Simulation summary

L12 HfPt3 [Pm-3m] by HSE06 → volume 16.0 Å³/atom [experiment: HfPt3 (P63/mmc): volume = 15.83 Å³/atom (diffraction)]
Ga3AlP2Bi2 [R3m] by LDA → volume 24.9 Å³/atom
phi-AgIn2 [I4/mcm] by HISS → volume 22.4 Å³/atom [experiment: volume = 22.17 Å³/atom (diffraction)]
Ba4SSe3 [R-3m] by r2SCAN → volume 35.8 Å³/atom